1. ZnSnO2 in P4mm, tetragonal: DFT (LDA) ΔEf -1.4 eV atom⁻¹
2. K2AuF5 in Cmcm, orthorhombic: SevenNet-l3i5+D3(BJ) (machine-learned potential) ΔEf -2.0 eV atom⁻¹
3. ordered Hf0.5Zr0.5O2 in Pmmn, orthorhombic: SevenNet-0+D3(BJ) (machine-learned potential) ΔEf -3.5 eV atom⁻¹
4. CoNi2Pd in P2/m, monoclinic: DFT (LDA) ΔEf 0.1 eV atom⁻¹
5. PbCd5S3Se3 in Cm, monoclinic: DFT-PBEsol ΔEf -0.5 eV atom⁻¹
6. PtMg2 in Fm-3m, cubic: DFT-PBEsol ΔEf -0.5 eV atom⁻¹; vs observed: PtMg2 (I4/mcm): formation enthalpy -196 kJ/mol (at 298 K, by solution calorimetry)
7. TaWO4 in I41md: DFT-PBE (remark: doubtful: it includes the strain energy of another functional's geometry) ΔEf -2.3 eV atom⁻¹
8. TaMoS2Se2 in P3m1, trigonal: PBE+D3(BJ) ΔEf -0.9 eV atom⁻¹
9. AlNO4 in P6_3mc, hexagonal: DFT-PBE ΔEf -0.7 eV atom⁻¹
10. Au2P3 in C2/m: DFT-PBE (remark: doubtful: it includes the strain energy of another functional's geometry) ΔEf -0.1 eV atom⁻¹; vs observed: formation enthalpy -97.5 kJ/mol (one of two discordant reported values)
11. Lu2S2Se in P-3m1, trigonal: PET-OMat-S+D3(BJ) (machine-learned potential) ΔEf -1.6 eV atom⁻¹
12. HfSiO4 in P2, monoclinic: MACE-MPA-0 (machine-learned potential) ΔEf -3.2 eV atom⁻¹; vs observed: HfSiO4 (I41/amd): formation enthalpy -2050 kJ/mol, or -3.542 eV/atom (powder, 298 K, drop solution calorimetry)
13. willemite-II Si3N4 in I-43d: TPSS (remark: doubtful: it includes the strain energy of another functional's geometry) ΔEf -1.1 eV atom⁻¹; vs observed: Si3N4 (β, P63): formation enthalpy -827.8 kJ/mol
14. RuCo2Ni in Pmm2, orthorhombic: revPBE (remark: doubtful: it includes the strain energy of another functional's geometry) ΔEf 0.1 eV atom⁻¹
15. ScAlO3 in R-3, rhombohedral: DFT-PBE (remark: doubtful: it includes the strain energy of another functional's geometry) ΔEf -3.2 eV atom⁻¹
16. C15 HfZn2: DFT (LDA) ΔEf -0.3 eV atom⁻¹
17. PbSiBi2 in P3m1, trigonal: LAK (remark: doubtful: it includes the strain energy of another functional's geometry) ΔEf 0.5 eV atom⁻¹
18. ordered InP0.5Sb0.5 in P3m1, trigonal, P3m1 order with 38% unlike pairs: DFT-PBE ΔEf -0.1 eV atom⁻¹
19. Ga2Al5 in C2/m, monoclinic: DFT-PBEsol ΔEf 0.0 eV atom⁻¹
20. Mg4OsN4 in P-43m, cubic: DFT-PBE (remark: doubtful: it includes the strain energy of another functional's geometry) ΔEf 0.3 eV atom⁻¹
21. NiSi3P4 in I-42m: DFT-PBEsol ΔEf -0.3 eV atom⁻¹
22. Ta3C2 in P6_3/mmc, hexagonal: PET-OMat-S (machine-learned potential) ΔEf -0.4 eV atom⁻¹
23. CaScMn2O6 in Pmn2_1, orthorhombic: PBE+U ΔEf -2.7 eV atom⁻¹
24. MoReS4 in P-3m1, trigonal: DFT (LDA) ΔEf -0.9 eV atom⁻¹
25. Ga3PAs2 in P3m1, trigonal, P3m1 order with 17% unlike pairs: DFT (LDA) ΔEf -0.3 eV atom⁻¹
26. Pd2Si in Pnma, orthorhombic: r2SCAN+rVV10 (remark: doubtful: it includes the strain energy of another functional's geometry) ΔEf -0.7 eV atom⁻¹; vs observed: Pd2Si (P-62m): formation enthalpy -240 kJ/mol, or -0.828 eV/atom (298 K)
27. ordered GeS0.5Se1.5 in C2, monoclinic: WC (remark: doubtful: it includes the strain energy of another functional's geometry) ΔEf -0.2 eV atom⁻¹
28. ordered Ga0.6Al0.4P0.6As0.4 in R3m, rhombohedral: SCAN (remark: doubtful: it includes the strain energy of another functional's geometry) ΔEf -0.5 eV atom⁻¹
29. TiPt2NiSi4 in Pm, monoclinic: DFT-PBEsol (remark: doubtful: it includes the strain energy of another functional's geometry) ΔEf -0.6 eV atom⁻¹
30. TiVCN in R3m: PW91 (remark: doubtful: it includes the strain energy of another functional's geometry) ΔEf -1.1 eV atom⁻¹
31. ZrTe2I2, two-dimensional structure: DFT-r2SCAN ΔEf -0.9 eV atom⁻¹
32. In2GaP2As in P3m1, trigonal: DFT-PBEsol ΔEf -0.2 eV atom⁻¹